Computed values

crystal  symmetry  case  observed  theory  remark  calculated bandgap energy [eV]
stannite Cu₂ZnSiTe₄  I-42m, tetragonal  -  band gap = 1.47 eV (stannite, 300 K, direct)  HISS+SOC  -  1.2
Ca4LaB3O10  Cm  at 10 GPa  -  GW (G₀W₀@HSE06)  -  7.4
In₃GaSbAs₃  Amm2, orthorhombic  -  -  hybrid DFT (HSE06)  -  0.3
RuGa₂  Fddd, orthorhombic  biaxially strained by +1% in the (100) plane  unstrained RuGa2 (Fddd): band gap = 0.36 eV (polycrystal, 95% dense, Arrhenius fit of resistivity above 500 K)  DFT (LDA)  doubtful: the gap is so narrow that the bands may be crossed or inverted  0.0
GaAl3PAs3  Cm  -0.5% biaxial strain in the (010) plane  -  r²SCAN0  -  2.9
CaZnAs  C2/m, monoclinic  -  -  HISS  -  1.0
SrAg₂Se₂  I4/mmm, tetragonal  -  -  B3LYP  doubtful: the k-points may have missed a band edge, or a crossing of bands  1.7
boron thiophosphate  I222, orthorhombic  -  BPS4 (alloy, Ibam): band gap = 3.3 eV (UV-vis-NIR spectroscopy)  r²SCAN0  -  4.0
Al2WO6  P-31m  -1.2% biaxial strain in the (0001) plane  -  hybrid DFT (HSE06)  -  3.9
NiAgIn₄  P4/mmm, tetragonal  -  -  HISS  -  0.0
Ta₂VN₃  P-62c, hexagonal  -  -  DFT (PBEsol)  -  0.0
In3AlP2As2  Pmm2  -  -  hybrid DFT (HSE06)  -  1.3
Au5Ag  P4/mmm  on the lattice of Au5Cu  -  SOGGA  -  0.0
BeHg₂MgTe₄  I-4, tetragonal  -  -  TASK  -  1.7
In₄Al₃P₆As  Cm, monoclinic  in the unit cell of In₄Al₃P₆Sb  -  HISS+SOC  -  2.4
monoclinic silicon arsenide  C2/m, monoclinic  -  band gap = 1.45 eV (powder, diffuse reflectance)  HSE06+D3(BJ)  -  1.2
TaTiN2  P321  on the lattice of TaMoN2  -  DFT (PBEsol)  -  0.0
BaAuNiGa  R3m, rhombohedral  -  -  DFT (LDA)  -  0.0
RaMgSbH  P3m1, trigonal  -  -  hybrid DFT (HSE06)  -  2.3
Hf₃PtSe₈  P-3m1, trigonal  biaxially strained by -0.8% in the (0001) plane  -  HSE06+D3(BJ)  -  0.3
GeSnSe2  C2/m  -  -  hybrid DFT (HSE06)  -  0.0
MgTiAuPt  F-43m  -  -  DFT (r2SCAN)  -  0.0
YSi2NbO8  I-4m2  on the lattice of LaSi2NbO8  -  LAK  -  2.8
CsBrF6  R-3m  -  -  rMS-RPBEl  -  4.1